Q: What does r2SCAN+D3(BJ) give for InGaSe2 [P-3m1, #164]?
A: The lattice constant a is 3.879 Å, the lattice constant c is 16.59 Å, the density is 5.263 g/cm³, the mean distance to the nearest neighbour is 2.555 Å and the mean spacing of the layers is 8.293 Å.

Q: What does DFT-PBEsol give for an Au(Zn) center in Mg4ZnO5 [R-3m, #166] (on 1 of 4 sublattice sites)?
A: The lattice constant a is 3.001 Å, the lattice constant c is 37.01 Å, the mean distance from the doped site to its 6 nearest neighbours is 2.293 Å and the change in volume per atom is 2.474 %.

Task: estimate the DFT-PBEsol result for a sheet of BiSb3Se2Te4.
Answer: lattice constant a 4.182 Å, lattice constant b 7.251 Å, mean distance to the nearest neighbour 2.968 Å, height between the outermost atoms 7.090 Å and mean distance from Bi to its 6 nearest neighbours 3.032 Å

Task: estimate the DFT-PBEsol result for a Cu(Co) center (6-fold site) in Zr4Co7Si6 [Im-3m, #229] (on 1 of 14 sublattice sites).
Answer: lattice constant a 7.691 Å, mean distance from the doped site to its 6 nearest neighbours 2.566 Å and change in volume per atom 1.345 %

Task: estimate the DFT-PBE result for a sheet of ZnSnBr6.
Answer: lattice constant a 6.737 Å and height between the outermost atoms 3.059 Å

Q: What does DFT-PBEsol give for Ag substituting for Sr in SrMgSe2 [R-3m] (under -1.5% of biaxial strain in the (0001) plane ({111} on the underlying cubic axes), 1 in 7)?
A: The lattice constant a is 4.063 Å, the lattice constant c is 20.16 Å, the mean distance from the doped site to its 6 nearest neighbours is 2.891 Å and the change in volume per atom is -1.051 %.

Task: estimate the DFT-PBEsol result for In2Ga4PAs5 [Pmm2].
Answer: lattice constant a 4.076 Å, lattice constant b 12.22 Å and lattice constant c 5.766 Å

Q: What does DFT-PBE give for ZrCuSiAs [P4/nmm, #129]?
A: The lattice constant a is 3.674 Å and the lattice constant c is 9.687 Å.
As measured, ZrCuSiAs (P4/nmm) has a = 3.674, c = 9.571 Å.

Task: estimate the DFT-PBEsol result for InTiF4 [P-43m].
Answer: lattice constant a 5.085 Å

Q: What does DFT-r2SCAN give for Pb substituting for In in tetragonal TlInTe2 [I4/mcm] (12.5% Pb)?
A: The lattice constant a is 8.649 Å, the lattice constant c is 7.333 Å, the mean distance from the doped site to its 4 nearest neighbours is 3.015 Å and the change in volume per atom is 0.507 %.

Task: estimate the DFT-PBE result for C14 Laves phase TaCo2.
Answer: lattice constant a 4.765 Å and lattice constant c 7.743 Å
Experimentally, it has a = 4.838, c = 7.835 Å (C14).

Q: What does DFT-r2SCAN give for YInScAlO6 [R3, #146]?
A: The lattice constant a is 5.346 Å and the lattice constant c is 13.86 Å.

Q: What does DFT-PBEsol give for GeS [R3m, #160]?
A: The lattice constant a is 3.759 Å, the lattice constant c is 9.398 Å, the density is 4.535 g/cm³, the mean distance to the nearest neighbour is 2.566 Å and the shortest distance between two atoms is 2.566 Å.
Experiment gives GeS (amorphous) a density of 3.31 g/cm³ (red-brown form, specific gravity).

Task: estimate the DFT-PBEsol result for a Ge(Ga) center (site 5 of 5) in InGa5P2As4 [P3m1, #156] (on 1 of 15 sublattice sites).
Answer: lattice constant a 3.993 Å, lattice constant c 19.82 Å, mean distance from the doped site to its 4 nearest neighbours 2.497 Å and change in volume per atom 0.730 %

Task: estimate the DFT-PBE result for a B(Ge) center (site 1 of 2) in SnZrGe2Si2N8 [Pm, #6] (on 1 of 6 sublattice sites).
Answer: lattice constant a 8.198 Å, lattice constant b 3.111 Å, lattice constant c 8.233 Å, mean distance from the doped site to its 4 nearest neighbours 1.637 Å and change in volume per atom -2.476 %

Q: What does PBE+D3(BJ) give for a Sn(Bi) center (next to 6 Se) in laitakarite (Bi4Se3) [R-3m, #166] (on 1 of 16 sublattice sites)?
A: The lattice constant a is 4.233 Å, the lattice constant c is 40.05 Å, the mean distance from the doped site to its 6 nearest neighbours is 2.984 Å and the change in volume per atom is -0.500 %.